1. CsInW2O8 (P-3m1), -2% biaxial strain in the (10-10) plane: GLLB-SC calculated smallest direct gap 7.291 eV
2. Al2SrS4 (I422): DFT (PBEsol) calculated smallest direct gap 3.798 eV
3. AlInPAs (Pmm2), on the lattice of InGaPAs: HSE06 hybrid DFT calculated smallest direct gap 1.627 eV
4. TiHf2S6 (P-3m1), +1% biaxial strain in the (0001) plane: DD-RSH-CAM calculated smallest direct gap 1.754 eV
5. GaSnAgF6 (P312), -2% biaxial strain in the (11-20) plane: HSE06 hybrid DFT calculated smallest direct gap 4.493 eV
6. CdBa2B2O6 (C2/m), +3% uniaxial strain along [010], other dimensions held: RS-DDH calculated smallest direct gap 6.107 eV
7. Pb2K2S3 (C2/m): evGW@r2SCAN calculated smallest direct gap 2.522 eV
8. Zn5CdSe6 (P3m1), on the lattice of MgZn5Se6: HSE06 hybrid DFT calculated smallest direct gap 2.062 eV [expt.: unstrained Zn5CdSe6 (alloy, F-43m): band gap = 2.43 eV (295 K, free-exciton photoluminescence)]
9. Zr2HfS2Se2Te2 (Cm), +2.4% biaxial strain in the (001) plane: HLE17 (remark: doubtful: the gap is so narrow that the bands may be crossed or inverted) calculated smallest direct gap 0.078 eV
10. Sn2Ge3SeTe4 (R3m): B3LYP calculated smallest direct gap 1.347 eV
11. Zn6SeTe5 (P3m1): MN15-L calculated smallest direct gap 1.308 eV
12. Sr2SeTe (P4/mmm): TASK calculated smallest direct gap 3.367 eV
13. CaCs2S2 (Ibam), on the lattice of Cs2CaSe2: LMBJ calculated smallest direct gap 4.414 eV
14. K2BiIO6 (Fm-3m): evGW0@r2SCAN calculated smallest direct gap 3.789 eV
15. herzenbergite (SnS), +1% uniaxial strain along [001]: r2SCAN meta-GGA calculated smallest direct gap 1.518 eV [expt.: unstrained SnS (alpha-SnS, orthorhombic Pnma): smallest direct gap = 1.3 eV (single crystal, 300 K, spectroscopic ellipsometry)]
16. GaScO3 (P6_3/mmc): HSE06 hybrid DFT calculated smallest direct gap 4.803 eV
17. Hg3PbS4 (I-42m): r2SCAN0+SOC calculated smallest direct gap 2.816 eV
18. TiAs2O6F2 (P-3): rVV10 calculated smallest direct gap 3.033 eV
19. Mg3N2 (P6_3/mmc): HSE06 hybrid DFT calculated smallest direct gap 2.528 eV [expt.: Mg3N2 (Ia-3): band gap = 2.8 eV]
20. Ga2Te3 (I4_1md), +0.75% biaxial strain in the (001) plane: HISS calculated smallest direct gap 2.123 eV
21. VAg2PO6 (C2/m): DD-r2SCANH calculated smallest direct gap 3.947 eV
22. ZnSe: evGW0@PBEsol calculated smallest direct gap 2.524 eV [expt.: band gap = 2.58 eV (298 K, direct)]
23. Cs2MgCl4 (I4/mmm), on the lattice of Cs2CdCl4: BEEF-vdW calculated smallest direct gap 4.561 eV
24. In2SeS (R3m): r2SCAN meta-GGA (remark: doubtful: the gap is so narrow that the bands may be crossed or inverted) calculated smallest direct gap 0.776 eV